Measurements on Ir3Si (I4/mcm) find a density of 18.511 g/cm³ (X-ray). When Ir3Si in I4/mcm is calculated with r2SCAN, the volumetric expansion from zero-point vibrations relative to the static lattice is 0.29 % of volume, the average atomic volume at 300 K is 13.82 Å3/atom, the density at 300 K is 18.17 g/cm3, the static bulk modulus B0 is 323 GPa, the modulus of hydrostatic compression at a temperature of 0 K is 319 GPa and the modulus of hydrostatic compression at a temperature of 300 K is 313 GPa. Experiment gives Fe2SnV (Fm-3m) a volume of 13.23 Å³/atom (diffraction). We ran r2SCAN on L21 Fe2SnV and found that its volumetric expansion from zero-point vibrations relative to the static lattice is 0.53 % of volume, its average atomic volume at 300 K is 13.93 Å3/atom, its density at 300 K is 8.38 g/cm3, its static bulk modulus B0 is 148 GPa, its modulus of hydrostatic compression at a temperature of 0 K is 145 GPa and its modulus of hydrostatic compression at a temperature of 300 K is 140 GPa. In the lab, HoPtSn (P-62m) shows a volume of 21.00 Å³/atom (diffraction). When HoPtSn in P-62m is calculated with r2SCAN, the volumetric expansion from zero-point vibrations relative to the static lattice is 0.27 % of volume, the average atomic volume at 300 K is 21.53 Å3/atom, the density at 300 K is 12.31 g/cm3, the static bulk modulus B0 is 122 GPa, the modulus of hydrostatic compression at a temperature of 0 K is 121 GPa and the modulus of hydrostatic compression at a temperature of 300 K is 117 GPa. In the lab, IrO2 (P42/mnm) shows a volume of 10.68 Å³/atom (diffraction) and a density of 11.66 g/cm³ (tetragonal). We ran r2SCAN on rutile-type IrO2 and found that its volumetric expansion from zero-point vibrations relative to the static lattice is 0.61 % of volume, its average atomic volume at 300 K is 10.69 Å3/atom, its density at 300 K is 11.61 g/cm3, its static bulk modulus B0 is 291 GPa, its modulus of hydrostatic compression at a temperature of 0 K is 284 GPa and its modulus of hydrostatic compression at a temperature of 300 K is 282 GPa. We ran r2SCAN on half-Heusler MgPdSb and found that its volumetric expansion from zero-point vibrations relative to the static lattice is 0.48 % of volume, its average atomic volume at 300 K is 21.06 Å3/atom, its density at 300 K is 6.63 g/cm3, its static bulk modulus B0 is 90 GPa, its modulus of hydrostatic compression at a temperature of 0 K is 88 GPa and its modulus of hydrostatic compression at a temperature of 300 K is 85 GPa. In the lab, Au2Nb3 (I4/mmm) shows a volume of 17.34 Å³/atom (diffraction). When Au2Nb3 in I4/mmm is calculated with r2SCAN, the volumetric expansion from zero-point vibrations relative to the static lattice is 0.27 % of volume, the average atomic volume at 300 K is 17.84 Å3/atom, the density at 300 K is 12.52 g/cm3, the static bulk modulus B0 is 185 GPa, the modulus of hydrostatic compression at a temperature of 0 K is 183 GPa and the modulus of hydrostatic compression at a temperature of 300 K is 179 GPa. In experiments on NbSe2 (P63/mmc), the volume is 21.44 Å³/atom (diffraction), the density is 6.3 g/cm³ (2H) and the bulk modulus is 41 GPa. We ran r²SCAN+rVV10 on 2H-NbSe2 in P63/mmc and found that its volumetric expansion from zero-point vibrations relative to the static lattice is 0.27 % of volume, its average atomic volume at 300 K is 22.53 Å3/atom, its density at 300 K is 6.16 g/cm3, its static bulk modulus B0 is 33 GPa, its modulus of hydrostatic compression at a temperature of 0 K is 32 GPa and its modulus of hydrostatic compression at a temperature of 300 K is 31 GPa. As measured, NiAl3 (Pnma) has a density of 3.95 g/cm³ (ε). We ran r2SCAN on NiAl3 in Pnma and found that its volumetric expansion from zero-point vibrations relative to the static lattice is 0.69 % of volume, its average atomic volume at 300 K is 14.51 Å3/atom, its density at 300 K is 4.00 g/cm3, its static bulk modulus B0 is 125 GPa, its modulus of hydrostatic compression at a temperature of 0 K is 122 GPa and its modulus of hydrostatic compression at a temperature of 300 K is 119 GPa. We ran r2SCAN on HfNi4P2 in P42/mnm and found that its volumetric expansion from zero-point vibrations relative to the static lattice is 0.54 % of volume, its average atomic volume at 300 K is 12.05 Å3/atom, its density at 300 K is 9.35 g/cm3, its static bulk modulus B0 is 214 GPa, its modulus of hydrostatic compression at a temperature of 0 K is 209 GPa and its modulus of hydrostatic compression at a temperature of 300 K is 204 GPa. When Ti5B6 in Cmmm is calculated with r2SCAN, the volumetric expansion from zero-point vibrations relative to the static lattice is 0.80 % of volume, the average atomic volume at 300 K is 10.11 Å3/atom, the density at 300 K is 4.54 g/cm3, the static bulk modulus B0 is 224 GPa, the modulus of hydrostatic compression at a temperature of 0 K is 218 GPa and the modulus of hydrostatic compression at a temperature of 300 K is 216 GPa. We ran r2SCAN on γ′-AlCu3 and found that its volumetric expansion from zero-point vibrations relative to the static lattice is 0.63 % of volume, its average atomic volume at 300 K is 12.22 Å3/atom, its density at 300 K is 7.39 g/cm3, its static bulk modulus B0 is 151 GPa, its modulus of hydrostatic compression at a temperature of 0 K is 148 GPa and its modulus of hydrostatic compression at a temperature of 300 K is 142 GPa. In experiments on Si2Ti (Fddd), the volume is 14.14 Å³/atom (diffraction), the density is 4.07 g/cm³ and the bulk modulus is 148.9 GPa (single crystal, Hill average of Nakamura's measured elastic constants). We ran r2SCAN on C54 Si2Ti in Fddd and found that its volumetric expansion from zero-point vibrations relative to the static lattice is 0.68 % of volume, its average atomic volume at 300 K is 14.13 Å3/atom, its density at 300 K is 4.08 g/cm3, its static bulk modulus B0 is 146 GPa, its modulus of hydrostatic compression at a temperature of 0 K is 143 GPa and its modulus of hydrostatic compression at a temperature of 300 K is 140 GPa.